Simulation summary

Formula	Symmetry	experiment	Theory	Remark	Result
Li2SrO2	P-3m1	-	MACE-MPA-0 (machine-learned potential)	-	elastic tensor component C44 51.78 GPa; Hill-averaged Poisson ratio 0.245; polycrystalline P-wave velocity 6.078 km s⁻¹; isotropic aggregate VS 3.531 km s⁻¹; θD^el 505.0 K
CuHfMgZn	F-43m	-	GGA-PBEsol	-	elastic tensor component C44 77.78 GPa; Hill-averaged Poisson ratio 0.279; polycrystalline P-wave velocity 4.570 km s⁻¹; isotropic aggregate VS 2.531 km s⁻¹; θD^el 332.8 K
Rh8Co	I4/mmm	-	MACE-MPA-0 (machine-learned potential)	not the ground state	elastic tensor component C44 181.3 GPa; Hill-averaged Poisson ratio 0.280; polycrystalline P-wave velocity 6.330 km s⁻¹; isotropic aggregate VS 3.498 km s⁻¹; θD^el 482.4 K
Cs4CuRbSb2	R-3m	-	SevenNet-0 (machine-learned potential)	-	elastic tensor component C44 6.76 GPa; maximum zone-centre vibrational frequency of the computational cell 216.8 cm^-1; enthalpy of mixing ΔH_mix from the R-3m end members Cs5CuSb2 and Rb5CuSb2 5.318 meV/atom; Hill-averaged Poisson ratio 0.283; polycrystalline P-wave velocity 2.347 km s⁻¹; isotropic aggregate VS 1.291 km s⁻¹
TaIr8	I4/mmm	-	SevenNet-l3i5 (machine-learned potential)	-	elastic tensor component C44 156.6 GPa; Hill-averaged Poisson ratio 0.346; polycrystalline P-wave velocity 4.753 km s⁻¹; isotropic aggregate VS 2.308 km s⁻¹; θD^el 314.6 K
Ca2Cu3Ga	P6_3/mmc	-	PET-MAD-S 1.6 (machine-learned potential)	-	elastic tensor component C44 23.95 GPa; Hill-averaged Poisson ratio 0.309; polycrystalline P-wave velocity 4.314 km s⁻¹; isotropic aggregate VS 2.269 km s⁻¹; θD^el 289.6 K
CuFe2Zr3	P4/mmm	-	PET-OMat-S (machine-learned potential)	-	elastic tensor component C44 36.94 GPa; Hill-averaged Poisson ratio 0.349; polycrystalline P-wave velocity 4.961 km s⁻¹; isotropic aggregate VS 2.387 km s⁻¹; θD^el 314.1 K
AsCdISr	R-3m	-	PET-OMat-S+D3(BJ) (machine-learned potential)	-	elastic tensor component C44 8.96 GPa; Hill-averaged Poisson ratio 0.266
lead metastannate	R3c	-	HSE	-	elastic tensor component C44 68.28 GPa; Hill-averaged Poisson ratio 0.271; polycrystalline P-wave velocity 4.958 km s⁻¹; isotropic aggregate VS 2.780 km s⁻¹; θD^el 385.5 K
CaNi4Si2	P4_2/mnm	-	MACE-MPA-0 (machine-learned potential)	-	elastic tensor component C44 77.92 GPa; Hill-averaged Poisson ratio 0.295; polycrystalline P-wave velocity 5.989 km s⁻¹; isotropic aggregate VS 3.232 km s⁻¹; θD^el 450.1 K
CoFe5Mn2	I4mm	-	PET-OMat-S (machine-learned potential)	-	elastic tensor component C44 115.6 GPa; Hill-averaged Poisson ratio 0.270; polycrystalline P-wave velocity 5.757 km s⁻¹; isotropic aggregate VS 3.230 km s⁻¹; θD^el 477.8 K
GaIr2Ti	I4/mmm	-	PET-OMat-S (machine-learned potential)	-	elastic tensor component C44 95.95 GPa; Hill-averaged Poisson ratio 0.329; polycrystalline P-wave velocity 4.898 km s⁻¹; isotropic aggregate VS 2.473 km s⁻¹; θD^el 337.5 K
Ta7Ir6	R-3m	-	PET-OMat-S (machine-learned potential)	-	elastic tensor component C44 90.49 GPa; Hill-averaged Poisson ratio 0.296; polycrystalline P-wave velocity 4.784 km s⁻¹; isotropic aggregate VS 2.573 km s⁻¹; θD^el 335.0 K
NiAu4Zn3	P4/mmm	-	PET-OMat-S (machine-learned potential)	-	elastic tensor component C44 46.75 GPa; Hill-averaged Poisson ratio 0.428
La6ZnBi2	P-62m	-	PET-OMat-S (machine-learned potential)	-	elastic tensor component C44 20.88 GPa; Hill-averaged Poisson ratio 0.362; polycrystalline P-wave velocity 2.723 km s⁻¹; isotropic aggregate VS 1.265 km s⁻¹; θD^el 131.5 K
Nb3Pt2Ti3	R32	-	MACE-MPA-0 (machine-learned potential)	-	elastic tensor component C44 74.25 GPa; maximum zone-centre vibrational frequency of the computational cell 269.3 cm^-1; Hill-averaged Poisson ratio 0.340; polycrystalline P-wave velocity 5.479 km s⁻¹; isotropic aggregate VS 2.698 km s⁻¹; θD^el 352.9 K
yttrium sesquioxide	R-3c	Y2O3 (Ia-3): Poisson's ratio 0.296 (ceramic, dynamic elastic sphere resonance), longitudinal speed of sound 6.876 km/s (polycrystal, 99.99% dense, ultrasonic pulse-echo); Y2O3 (cubic, Ia-3): transverse speed of sound 3.609 km/s (polycrystal, 298 K, resonance), Debye temperature 465 K (single crystal)	r²SCAN	-	elastic tensor component C44 68.29 GPa; Hill-averaged Poisson ratio 0.304; polycrystalline P-wave velocity 6.786 km s⁻¹; isotropic aggregate VS 3.602 km s⁻¹; θD^el 490.8 K
Co2AgAl3	P4/mmm	-	MACE-MPA-0 (machine-learned potential)	-	elastic tensor component C44 68.44 GPa; Hill-averaged Poisson ratio 0.321; polycrystalline P-wave velocity 5.981 km s⁻¹; isotropic aggregate VS 3.073 km s⁻¹; θD^el 435.4 K
tantalum diarsenide	I4/mmm	-	PET-OMat-S (machine-learned potential)	-	elastic tensor component C44 70.56 GPa; Hill-averaged Poisson ratio 0.233; polycrystalline P-wave velocity 4.655 km s⁻¹; isotropic aggregate VS 2.747 km s⁻¹; θD^el 352.4 K
Ga3Ir2NiTi3	P-62m	-	MACE-MPA-0 (machine-learned potential)	-	elastic tensor component C44 76.39 GPa; Hill-averaged Poisson ratio 0.307; polycrystalline P-wave velocity 4.830 km s⁻¹; isotropic aggregate VS 2.549 km s⁻¹; θD^el 345.9 K
Ga2In2Mg	P4/mbm	-	PET-MAD-S 1.6 (machine-learned potential)	-	elastic tensor component C44 3.96 GPa; Hill-averaged Poisson ratio 0.411; polycrystalline P-wave velocity 3.068 km s⁻¹; isotropic aggregate VS 1.191 km s⁻¹; θD^el 143.4 K
CoIr3Ru3	R3m	-	PET-OMat-S (machine-learned potential)	-	elastic tensor component C44 158.7 GPa; Hill-averaged Poisson ratio 0.235; polycrystalline P-wave velocity 5.725 km s⁻¹; isotropic aggregate VS 3.370 km s⁻¹; θD^el 464.1 K
C2HfN2Ti3	P4mm	-	SevenNet-l3i5 (machine-learned potential)	-	elastic tensor component C44 149.3 GPa; Hill-averaged Poisson ratio 0.241; polycrystalline P-wave velocity 8.018 km s⁻¹; isotropic aggregate VS 4.685 km s⁻¹; θD^el 704.2 K
chalcopyrite ZnGeAs2	I-42d	transverse speed of sound 2.73 km/s, Debye temperature 263 K (from elastic constants)	PET-MAD-S 1.6 (machine-learned potential)	-	elastic tensor component C44 51.20 GPa; Hill-averaged Poisson ratio 0.249; polycrystalline P-wave velocity 4.700 km s⁻¹; isotropic aggregate VS 2.716 km s⁻¹; θD^el 317.4 K
HfP2Pd2	P-3m1	-	PET-MAD-S 1.6 (machine-learned potential)	-	elastic tensor component C44 75.72 GPa; Hill-averaged Poisson ratio 0.314; polycrystalline P-wave velocity 5.065 km s⁻¹; isotropic aggregate VS 2.639 km s⁻¹; θD^el 346.1 K
GaIn7S3Se5	P3m1	-	PET-OMAD-S+D3(BJ) (machine-learned potential)	-	elastic tensor component C44 11.39 GPa; Hill-averaged Poisson ratio 0.298
Ti2FeCoSb2	R3m	-	PET-OMat-S (machine-learned potential)	-	elastic tensor component C44 64.88 GPa; Hill-averaged Poisson ratio 0.306; polycrystalline P-wave velocity 5.234 km s⁻¹; isotropic aggregate VS 2.767 km s⁻¹; θD^el 356.2 K
CuTe4Y5	I4/m	-	PET-OMat-S (machine-learned potential)	-	elastic tensor component C44 16.04 GPa; Hill-averaged Poisson ratio 0.291; polycrystalline P-wave velocity 3.869 km s⁻¹; isotropic aggregate VS 2.099 km s⁻¹; θD^el 228.4 K
Co2Fe2Ge	R-3m	-	MACE-MPA-0 (machine-learned potential)	-	elastic tensor component C44 70.51 GPa; Hill-averaged Poisson ratio 0.332; polycrystalline P-wave velocity 6.033 km s⁻¹; isotropic aggregate VS 3.026 km s⁻¹; θD^el 444.3 K
Ta3Se12I	P4/mnc	-	PET-OMat-S (machine-learned potential)	-	elastic tensor component C44 1.85 GPa; Hill-averaged Poisson ratio 0.304
Br4LiMnNa	I-4	-	r²SCAN	-	elastic tensor component C44 4.41 GPa; max. atomic spin moment ms 4.494 μB; Hill-averaged Poisson ratio 0.372; polycrystalline P-wave velocity 1.896 km s⁻¹; isotropic aggregate VS 0.855 km s⁻¹; θD^el 90.08 K
Co2Ir	P-6m2	-	SevenNet-l3i5 (machine-learned potential)	not the ground state	elastic tensor component C44 76.81 GPa; Hill-averaged Poisson ratio 0.329; polycrystalline P-wave velocity 4.996 km s⁻¹; isotropic aggregate VS 2.519 km s⁻¹; θD^el 363.9 K